DFT results

Formula; Symmetry; Case; experiment; Functional; Remark; Result
TiFeAs; P-62m; -; -; r2SCAN; doubtful: the cells may be in different spin or electronic states, so their differences needn't come from the stated change; bulk modulus B 201 GPa
KRbCd2Ru2Cl12; #5; -; -; HSE06; -; largest local magnetic moment (spin contribution) 0.879 Bohr magnetons
In4BN4As; R3m; at 1 GPa; -; PET-MAD-S 1.6 (machine-learned potential); -; atomic volume 15.8 Å³/atom
1T-MnTe2; -; -; -; vdW-DF-cx; -; magnetic moment per atom 1.03 μ_B/atom
Hf4Pd4TlInSb2; #82; -; -; r2SCAN; -; hole effective mass (harmonic mean over directions) 0.460 mₑ
Cs2UO4; #139; under biaxial strain of +1.5% in the (001) plane; -; PET-OMat-S+D3(BJ) (machine-learned potential); -; atomic volume 21.0 Å³/atom
Sb2Te3; #167; [1-100] axis strained uniaxially by +1%; unstrained Sb2Te3 (R-3m): density = 6.5 g/cm³ (300 K); r2SCAN; -; "a-axis lattice constant 7.702 angstrom; c 21.53 angstrom; mass per unit volume 5.713 g/cm3; mean nearest-neighbour distance 2.946 angstrom; longest Sb–neighbour distance in the first coordination sphere 3.287 angstrom; ⟨ε_⊥⟩ -0.295 %"
CoPd2IrGe8; #5; -; -; PET-OMat-S (machine-learned potential); -; ΔH_f -0.19 eV atom⁻¹
Fe7Ni2; #164; ε_biax = +3.6% in the (0001) plane, all other strains zero; -; PBEsol; -; "average DOS within approximately ±0.2 eV of the Fermi level 1.091 states/eV per atom; spin polarization P close to the Fermi level -69.08 %; largest local magnetic moment (spin contribution) 2.693 Bohr magnetons; magnetocrystalline anisotropy energy (positive for an easy axis) -0.026 meV atom⁻¹; magneto-crystalline anisotropy energy (MAE) per volume (positive values favour an easy axis) -0.355 MJ/m³; element-resolved orbital moment for the most magnetic element 0.052 Bohr magnetons"
BaAl2O4; P6322; +1.2% uniaxial strain along [0001]; unstrained BaAl2O4 (P63): band gap = 5.8 eV (approximate); B3PW91; -; calculated band-gap energy 6.00 eV
ZrPdGe; #186; -; -; PBEsol; -; "average DOS within approximately ±0.2 eV of the Fermi level 0.289 states/eV per atom; VRH shear modulus G 67.00 GPa; E_Hill 174.9 GPa; ΔE relative to Pnma 97.16 meV atom⁻¹; Poisson's ratio (Voigt–Reuss–Hill average) 0.305; longitudinal sound velocity v_l (polycrystalline) 5.254 km s⁻¹"
ordered CdSe0.5Te0.5; #129; -; -; LAK; -; average DOS within approximately ±0.2 eV of the Fermi level 0.155 states/eV per atom
Cd2HgZnS4; #6; under biaxial strain of -1.5% in the (001) plane; -; PBEsol; -; effective mass of electrons 0.10 mₑ
Eu2BiSb2; Immm; at 0.5 GPa; -; PBEsol; -; "a-axis lattice constant 4.394 angstrom; lattice parameter b 7.652 angstrom; c 8.742 angstrom; mass per unit volume 8.547 g/cm3; mean nearest-neighbour distance 3.173 angstrom; smallest first-neighbour distance of europium 3.282 angstrom"
Ta2O5; #12; [001] axis strained uniaxially by +1.6%; unstrained Ta2O5 (Amm2): band gap = 4.0 eV (powder, diffuse reflectance); evGW@r2SCAN; -; calculated minimum direct energy gap 6.231 eV
C3H12BN; #160; at 3 GPa; -; GW (G₀W₀@PBEsol); -; calculated band-gap energy 9.57 eV
PtNi2Cu2Al5; #99; -; -; LDA; -; average DOS within approximately ±0.2 eV of the Fermi level 0.313 states/eV per atom
CO2; #136; at 1.5 GPa; -; HSE06+D3; -; calculated band-gap energy 8.40 eV
LaB6; #221; -; bulk modulus = 164 GPa (CaB6 type); PET-MAD-S 1.6 (machine-learned potential); -; bulk modulus B 126 GPa
Pd2Ag; #139; -; -; PBEsol; -; "a-axis lattice constant 2.754 angstrom; c 12.00 angstrom; mass per unit volume 11.71 g/cm3; mean nearest-neighbour distance 2.747 angstrom"
CaAgTeBr; #166; -; -; PET-MAD-S 1.6+D3(BJ) (machine-learned potential); -; bulk modulus B 28 GPa
Mo3CrN4; #166; -; -; PBEsol+DMFT; -; "largest long-lived d-shell local moment in the paramagnetic state 2.658 Bohr magnetons; highest instantaneous on-site magnetic moment of the d electrons 2.918 Bohr magnetons"
Al7P2AsSb4; #160; -; -; HSE06; -; calculated band-gap energy 1.04 eV
Au6CdSb; #25; -; -; PBEsol; -; bulk modulus B 136 GPa